{"compound": "Ga2AlAs3", "space_group": "Cm, monoclinic", "method": "DFT (PBEsol)", "formation energy [eV/atom]": -0.35}
{"compound": "InAlGa2O6", "space_group": "R3", "method": "DFT (PBE)", "remark": "doubtful: it includes the strain energy of another functional's geometry", "formation energy [eV/atom]": -1.98}
{"compound": "Nb2AlC MAX phase", "space_group": "P63/mmc", "method": "DFT (PBE)", "formation energy [eV/atom]": -0.58}
{"compound": "Y2ScGaN4", "space_group": "R3m, rhombohedral", "method": "DFT (PBEsol)", "formation energy [eV/atom]": -1.39}
{"compound": "GaAlN2", "space_group": "R-3m, rhombohedral", "method": "PET-OMat-S (machine-learned potential)", "formation energy [eV/atom]": -0.64}
{"compound": "epsilon-TiO", "measured": "TiO (phase not stated): formation enthalpy -526.28 kJ/mol, or -2.7273 eV/atom (298 K)", "method": "DFT (LDA)", "remark": "doubtful: it includes the strain energy of another functional's geometry", "formation energy [eV/atom]": -3.00}
{"compound": "Sn2PbGe3Si4", "space_group": "Pm, monoclinic", "method": "DFT (LDA)", "remark": "doubtful: it includes the strain energy of another functional's geometry", "formation energy [eV/atom]": 0.19}
{"compound": "HfSn2S4Se2", "space_group": "Cm, monoclinic", "method": "DFT (LDA)", "remark": "doubtful: it includes the strain energy of another functional's geometry", "formation energy [eV/atom]": -0.79}
{"compound": "Al2PAs", "space_group": "R3m, rhombohedral", "method": "MS2", "remark": "doubtful: it includes the strain energy of another functional's geometry", "formation energy [eV/atom]": -0.67}
{"compound": "ZnTe", "measured": "formation enthalpy -119.2 kJ/mol, or -0.6177 eV/atom (experimental value from handbooks)", "method": "DFT (PBEsol)", "formation energy [eV/atom]": -0.39}
{"compound": "alpha-quartz-type AlPO4", "measured": "formation enthalpy -1734 kJ/mol (berlinite, hexagonal, 298 K)", "method": "MACE-MPA-0+D3(BJ) (machine-learned potential)", "formation energy [eV/atom]": -2.84}
{"compound": "Bi3SbSeTe5", "space_group": "Cm, monoclinic", "method": "PBE+D3", "remark": "doubtful: it includes the strain energy of another functional's geometry", "formation energy [eV/atom]": -0.23}
{"compound": "Sc4Al3Ru", "space_group": "Im-3m", "method": "DFT (PBE)", "formation energy [eV/atom]": -0.50}
{"compound": "ZrScAg6", "space_group": "P-6m2, hexagonal", "method": "DFT (r2SCAN)", "formation energy [eV/atom]": -0.05}
{"compound": "W3Se5S", "system": "sheet", "method": "rev-vdW-DF2", "formation energy [eV/atom]": -0.54}
{"compound": "AlInGaSb3", "space_group": "P1, triclinic", "method": "PET-OMAD-S (machine-learned potential)", "formation energy [eV/atom]": -0.10}
{"compound": "YAlO3", "space_group": "R-3c, rhombohedral", "measured": "YAlO3 (perovskite, Pnma): formation enthalpy -1813.4 kJ/mol (298 K)", "method": "DFT (LDA)", "formation energy [eV/atom]": -3.71}
{"compound": "InAlAsSb", "space_group": "P3m1, trigonal", "method": "MACE-MPA-0 (machine-learned potential)", "formation energy [eV/atom]": -0.23}
{"compound": "Ga3P2Sb", "space_group": "P3m1", "method": "PET-MAD-S 1.6 (machine-learned potential)", "formation energy [eV/atom]": -0.35}
{"compound": "CaY2TeSe3", "space_group": "Pm, monoclinic", "method": "PET-OMat-S (machine-learned potential)", "formation energy [eV/atom]": -1.82}
{"compound": "Ca2Sn", "space_group": "P63/mmc", "method": "PET-MAD-S 1.6 (machine-learned potential)", "formation energy [eV/atom]": -0.75}
{"compound": "Al6In2Te2Se3S3", "space_group": "P3m1, trigonal", "method": "DFT (LDA)", "formation energy [eV/atom]": -0.61}
{"compound": "Ga4SbP3", "space_group": "P-43m, cubic", "method": "DFT (LDA)", "formation energy [eV/atom]": -0.28}
{"compound": "Be2Cd2Se3Te", "space_group": "Pmm2, orthorhombic", "method": "r2SCAN+D3(BJ)", "formation energy [eV/atom]": -0.66}
{"compound": "HfTaSe4", "space_group": "P2/m, monoclinic", "method": "DFT (LDA)", "remark": "doubtful: it includes the strain energy of another functional's geometry", "formation energy [eV/atom]": -1.05}
{"compound": "Sc2Hf2CuAg3", "space_group": "I4mm, tetragonal", "method": "LAK", "remark": "doubtful: it includes the strain energy of another functional's geometry", "formation energy [eV/atom]": 0.10}
{"compound": "RuCo3Ni2", "space_group": "Pmmm, orthorhombic", "method": "PET-OMat-S (machine-learned potential)", "formation energy [eV/atom]": 0.08}
{"compound": "Ga2InSb3", "space_group": "P3m1, trigonal", "method": "PET-MAD-S 1.6 (machine-learned potential)", "formation energy [eV/atom]": -0.22}
{"compound": "AlGa3P4", "space_group": "P-43m, cubic", "method": "PET-MAD-S 1.6 (machine-learned potential)", "formation energy [eV/atom]": -0.57}
{"compound": "RuCoSi2", "space_group": "P2_1, monoclinic", "method": "PET-OMat-S (machine-learned potential)", "formation energy [eV/atom]": -0.59}
{"compound": "In2Sn2O6IBr", "space_group": "Fmmm, orthorhombic", "method": "SevenNet-0 (machine-learned potential)", "formation energy [eV/atom]": -0.91}
{"compound": "Ag3Br2I", "space_group": "I4/mmm, tetragonal", "method": "PBE+D3", "remark": "doubtful: it includes the strain energy of another functional's geometry", "formation energy [eV/atom]": -0.47}